{"formula": "NaCdSb", "sg": "P4/nmm", "xc": "PET-OMat-S (machine-learned potential)", "stiffness matrix element C44 [GPa]": 9.16, "ν (Hill average)": 0.341, "longitudinal wave speed c_L in a polycrystal [km s⁻¹]": 2.701, "isotropic aggregate V_S [km s⁻¹]": 1.327, "Debye temperature Θ_D from the average sound velocity [K]": 145.4, "measured": "NaCdSb (Pnma): longitudinal speed of sound = 2.836 km/s (ceramic, measured speed of sound), transverse speed of sound = 1.564 km/s (ceramic, measured speed of sound)"}